DFT results

formula  symmetry  system  theory  remark  result  observed
Zn<sub>7</sub>S<sub>4</sub>Se<sub>3</sub>  R3m  +1.2% (0001) biaxial strain  Stillinger-Weber (force field)  -  energy relative to the unstrained structure 2.491 meV atom⁻¹; mean in-plane stress σ<sub>∥</sub> (positive = tensile) 1.571 GPa  -
Sn<sub>2</sub>CO<sub>2</sub>  -  two-dimensional crystal, biaxially strained in plane by +3%  PBEsol  -  mean nearest-neighbor separation 2.044 angstrom; distance between the outermost atomic planes 4.331 angstrom; shortest Sn–neighbor distance in the first coordination shell 2.016 angstrom; maximum first-shell Sn–neighbour separation r<sub>max</sub> 2.154 angstrom  -
perovskite barium stannate  -  -  PBEsol  doubtful  harmonic average of the effective mass of holes over crystal directions 0.970 m_0  -
InGaTeSe  P2/m  at 1 GPa  r2SCAN  -  average DOS within approximately ±0.4 eV of the Fermi level 0.346 states/eV per atom  -
Na3InF6  Fm-3m  -  HSE06@PBE  -  theoretical E<sub>g</sub> 6.94 eV  -
rock-salt SrSe  Fm-3m  -  PBEsol  -  K<sub>0</sub> 45 GPa  bulk modulus = 45.2 GPa (powder)
LaSc<sub>2</sub>S<sub>4</sub>I  P4/mmm  [100] axis strained uniaxially by -3%  PBEsol  -  theoretical minimum direct energy gap 0.688 eV  -
indium oxide (In<sub>2</sub>O<sub>3</sub>)  Pbcn  -  PBE  -  V/N 12.8 Å^3/atom  In2O3 (R-3c): volume = 12.61 Å³/atom (diffraction)
HfPtS<sub>4</sub>  P2/m  [100] axis strained uniaxially by +3%  optB88-vdW  -  electron band mass 0.44 m_0  -
Pb<sub>2</sub>Zr<sub>2</sub>P<sub>3</sub>Cl<sub>3</sub>  P-6m2  constrained to the Pb<sub>2</sub>Ti<sub>2</sub>P<sub>3</sub>Cl<sub>3</sub> lattice  r2SCAN+SOC  -  average DOS within approximately ±0.2 eV of the Fermi level 0.417 states/eV per atom  -
Ru<sub>2</sub>Co<sub>3</sub>Si<sub>10</sub>  R-3m  -  PBEsol  -  average DOS within approximately ±0.4 eV of the Fermi level 0.384 states/eV per atom  -
Na6O2BrI  P4/mmm  +0.5% biaxial strain in the (100) plane  rSCAN  -  theoretical E<sub>g</sub> 2.42 eV  -